Simulation summary

[r2SCAN] Mg₂Mn₃CrO₈ in P-1: E_form = -2.41 eV atom⁻¹
[r²SCAN+U] KWF6 in Immm: E_form = -2.93 eV atom⁻¹ [measured: KWF6 (phase not stated): formation enthalpy = -2224 kJ/mol, or -2.881 eV/atom (single crystal)]
[r²SCAN+U] CsMnSbO₄ in P4/nmm: E_form = -1.79 eV atom⁻¹
[r2SCAN] CuAu-ordered InAlAs2 in P-4m2: E_form = -0.49 eV atom⁻¹
[r2SCAN] Cs₃AgPt₂Te₄ in C2/m: E_form = -0.79 eV atom⁻¹
[r²SCAN+rVV10] UTiC₂ in Pnma: E_form = -0.57 eV atom⁻¹
[r²SCAN+D4] PHSF2 in P21/c: E_form = -1.46 eV atom⁻¹
[PBE] Ta₅Fe₃Os₂Sb₅ in Imm2: E_form = -0.24 eV atom⁻¹
[r²SCAN+U] Na₄Li₆Cr₅F₂₄ in P-4: E_form = -3.08 eV atom⁻¹
[r²SCAN+rVV10] K3Sn2O4F3 in I4/mmm: E_form = -2.35 eV atom⁻¹
[r2SCAN] Pt₅Cu₄Sb in C2/m: E_form = -0.23 eV atom⁻¹
[r2SCAN] MoFe₄Al₈ in I4/mmm: E_form = -0.23 eV atom⁻¹
[r²SCAN+rVV10] InRh(BO₃)₂ in R-3: E_form = -2.06 eV atom⁻¹
[r²SCAN+U] lanthanum iron oxide in R-3: E_form = -2.62 eV atom⁻¹ [measured: LaFeO3 (Pnma): formation enthalpy = -1374 kJ/mol (298 K)]
[r2SCAN] Rb₂NiF₅ in P4/mmm: E_form = -2.61 eV atom⁻¹
[PBEsol] Ba₂CoNbO₆ in Fm-3m: E_form = -2.52 eV atom⁻¹
[HSE06] Ba2ZnP2 in Ibam: E_form = -1.04 eV atom⁻¹
[HSEsol] CsCu₂Sb in I4₁/amd: E_form = -0.10 eV atom⁻¹
[r²SCAN+rVV10] strontium chromate(VI) in I4₁/a: E_form = -2.58 eV atom⁻¹ [measured: SrCrO4 (monoclinic, P21/c): formation enthalpy = -1435 kJ/mol]
[r2SCAN] NaRe2O6 in P4/mmm: E_form = -1.84 eV atom⁻¹
[PBE] Co₂MoCl₇ in Cmcm: E_form = -0.73 eV atom⁻¹
[r2SCAN] zavaritskite (bismuthyl fluoride): E_form = -1.95 eV atom⁻¹
[PBE0] LiPF6 in Fm-3m: E_form = -2.89 eV atom⁻¹ [measured: LiPF6 (R-3): formation enthalpy = -2296 kJ/mol (298.15 K)]
[r2SCAN] Mn2Sc2O7 in Fd-3m: E_form = -2.87 eV atom⁻¹
[HSE06+D3] beta-copper tetraiodomercurate: E_form = -0.31 eV atom⁻¹
[r²SCAN+rVV10] GaSbCl₆ in Cc: E_form = -1.18 eV atom⁻¹
[r²SCANh] SrPdSi₃ in I4mm: E_form = -0.54 eV atom⁻¹
[r2SCAN] K₄CuO₄ in I-4: E_form = -1.04 eV atom⁻¹
[PBE] CuNiS₄ in P2/m: E_form = -0.18 eV atom⁻¹
[r²SCAN+rVV10] TlSnSbSe₃ in C2/m: E_form = -0.41 eV atom⁻¹
[r2SCAN] Sr4SiI4 in C2/m: E_form = -1.48 eV atom⁻¹
[r²SCAN+U] Cr₂O₂F₃ in C2/c: E_form = -2.60 eV atom⁻¹